Q: What does DD-RSH-CAM give for ordered Hf0.25Ti0.75O2 (Cm, monoclinic)?
A: The calculated largest gap near EF is 4.960 eV and the calculated E_LUMO − E_HOMO is 4.960 eV.

Q: What does DFT-PBEsol give for a neutral As-on-Na antisite defect in NaAsS2 (Cc, monoclinic) (32-atom simulation cell)?
A: The calculated largest gap near EF is 0.564 eV and the calculated E_LUMO − E_HOMO is 0.564 eV.
Experiment gives undoped NaAsS2 (P21/c) a band gap of 2.23 eV.

Task: estimate the DFT-r2SCAN result for Sn2AgRh2 (P4/mbm, tetragonal).
Answer: mean density of states in a window of roughly ±0.2 eV centred on EF 0.345 states/eV per atom

Task: estimate the PET-OMat-S (machine-learned potential) result for the (101) surface of Fe2RuZr3 (P4/mmm, tetragonal) (slab thickness = 6.0 Å).
Answer: specific surface energy 2.2 J/m2

Task: estimate the Stillinger-Weber (force field) result for ordered HgS0.4Se0.6 (Cm, monoclinic).
Answer: atomic volume 27 Å^3/atom

Q: What does HSEsol give for In3AlAs4 (R-3m)?
A: The mean density of states in a window of roughly ±0.4 eV centred on EF is 0.401 states/eV per atom.

Task: estimate the DFT-r2SCAN result for Cu on the Pd site in Al4Ga2PdLa (P4/mmm, tetragonal) (1-in-4 replacement).
Answer: lattice parameter a 4.288 angstrom, cell length c 8.149 angstrom, mean distance between the dopant and its 8 nearest neighbours 2.528 angstrom and change in cell volume per atom -0.564 %

Task: estimate the DFT-PBEsol result for Se on the Si site in SrSi2-type barium disilicide (1-in-32 replacement).
Answer: lattice parameter a 6.681 angstrom, mean distance between the dopant and its 3 nearest neighbours 2.666 angstrom and change in cell volume per atom 0.997 %

Task: estimate the r2SCAN+rVV10 result for the (11-20) surface of Ca2SrN2 (P-3m1, trigonal) (slab thickness = 11.8 Å).
Answer: calculated Eg^dir 0.963 eV

Q: What does DFT-HSE06 give for the (010) surface of CdSr2TeO6 (C2/m, monoclinic) (slab thickness = 11.5 Å)?
A: The specific surface energy is 1.0 J/m2.

Q: What does WC give for the (111) surface of RhPt3 (Pm-3m) (6.7 Å film)?
A: The mean density of states in a window of roughly ±0.2 eV centred on EF is 2.304 states/eV per atom.

Q: What does GAM give for the (100) surface of CuScB (Cmcm, orthorhombic) (slab thickness = 6.8 Å) (remark: doubtful: it includes the strain energy of another functional's geometry)?
A: The specific surface energy is 2.2 J/m2.

Task: estimate the DFT-HSE06 result for In3YLa2Se6 (C2/m, monoclinic).
Answer: theoretical density 5.321 g/cm^3, average nearest-neighbor distance ⟨dNN⟩ 3.009 angstrom, lattice parameter a 7.450 angstrom, length of lattice vector b 12.89 angstrom, cell length c 8.089 angstrom and conventional-cell β 107.9 degrees

Task: estimate the DFT-PBEsol result for Ta4Mg2Se3S5 (Pm, monoclinic) (remark: doubtful: the gap is so narrow that the bands may be inverted).
Answer: harmonic average of the effective mass of holes over crystal directions 0.612 m_e

Task: estimate the DFT-r2SCAN result for CaCsHF2 (P4/mmm, tetragonal).
Answer: shear modulus (VRH average) 27.56 GPa, VRH Young's modulus 68.00 GPa, elastic constant C11 104.7 GPa, elastic constant C12 26.78 GPa, elastic constant C13 18.19 GPa and elastic constant C33 61.65 GPa

Q: What does DFT-r2SCAN give for V5Cr6MoGe4 (C2)?
A: The average distance from Mo to its 14 nearest neighbors is 2.717 angstrom and the average distance from V to its 14 nearest neighbors is 2.702 angstrom.

Task: estimate the DFT-HSE06 result for Zn on the Si site in B2 cobalt monosilicide (1-in-16 replacement).
Answer: mean density of states in a window of roughly ±0.4 eV centred on EF 0.103 states/eV per atom, spin polarization near EF 47.08 %, net spin magnetic moment per cell 14.39 μB and largest atomic spin magnetic moment 1.069 μB

Task: estimate the mBEEF result for the (100) surface of CuLuAs2 (P4/nmm, tetragonal) (slab thickness = 3.8 Å) (remark: doubtful: it includes the strain energy of another functional's geometry).
Answer: specific surface energy 0.9 J/m2

Task: estimate the HSE12 result for the (110) surface of HgCu2GeS2Se2 (Fmm2, orthorhombic) (slab thickness = 14.0 Å).
Answer: electron affinity (EA) 4.8 eV

Q: What does DFT (LDA) give for Li2Na2Cs4TeSe3 (Fmm2, orthorhombic)?
A: The formation energy is -1.2 eV atom⁻¹.

Q: What does MACE-MPA-0 (machine-learned potential) give for Hf4ON4 (I4/m, tetragonal)?
A: The atomic volume is 13 Å^3/atom.

Task: estimate the DFT-r2SCAN result for the (010) surface of Co3PdSiGe3 (Cm, monoclinic) (slab thickness = 7.1 Å).
Answer: mean density of states in a window of roughly ±0.2 eV centred on EF 0.626 states/eV per atom

Task: estimate the PBEsol+SOC result for a neutral O vacancy (next to 1 Cr and 2 Pd) in a sheet of Pd2CrO6 (27-atom simulation cell).
Answer: net spin magnetic moment per cell 5.997 μB, largest atomic spin magnetic moment 2.125 μB and largest absolute orbital contribution to an atom's magnetic moment 0.056 μB

Task: estimate the DFT-r2SCAN result for a neutral Mo vacancy (next to 2 S, 2 Se and 2 Te) in a sheet of Mo2SSe2Te (36-atom simulation cell) (remark: doubtful).
Answer: work function 4.7 eV

Task: estimate the DFT-PBEsol result for Ni substituting for Fe in D019 Fe3Ga (P63/mmc) (1 in 18).
Answer: mean density of states in a window of roughly ±0.4 eV centred on EF 0.805 states/eV per atom, spin polarization near EF -12.88 %, net spin magnetic moment per cell 37.09 μB and largest atomic spin magnetic moment 2.268 μB

Task: estimate the DFT-PBEsol result for vanadium on the Hf site in Al2CuHf (P4/mmm, tetragonal) (1-in-8 replacement).
Answer: substitution energy E_sub 0.8 eV

Task: estimate the PET-OMAD-S (machine-learned potential) result for Ag on the Pd site (11-fold site) in SnPd7Ge2 (Fmmm, orthorhombic) (1-in-21 replacement).
Answer: substitution energy E_sub 1.0 eV

Task: estimate the DFT-PBEsol result for the (110) surface of CuRu2Sc3 (P4/mmm, tetragonal) (slab thickness = 9.1 Å) (remark: doubtful).
Answer: mean density of states in a window of roughly ±0.2 eV centred on EF 0.696 states/eV per atom

Task: estimate the optB88-vdW result for the (010) surface of InRbP (C2/m, monoclinic) (slab thickness = 6.2 Å).
Answer: electron affinity (EA) 2.7 eV

Task: estimate the DFT-r2SCAN result for a neutral Ga vacancy (site 3 of 3) in Ga6Fe6Y (Immm, orthorhombic) (26-atom simulation cell).
Answer: mean density of states in a window of roughly ±0.4 eV centred on EF 0.553 states/eV per atom, spin polarization near EF -17.56 %, net spin magnetic moment per cell 26.58 μB and largest atomic spin magnetic moment 2.575 μB

Q: What does optPBE-vdW give for SnGe2Si3C2 (Pm, monoclinic)?
A: The mean density of states in a window of roughly ±0.4 eV centred on EF is 0.237 states/eV per atom.

Q: What does DFT-r2SCAN give for a neutral Ge vacancy in Nb2Mn3Ge (R-3m) (24-atom cell)?
A: The mean radial displacement of the defect's first coordination shell (positive outward) is -0.152 angstrom and the maximum host-atom displacement is 0.188 angstrom.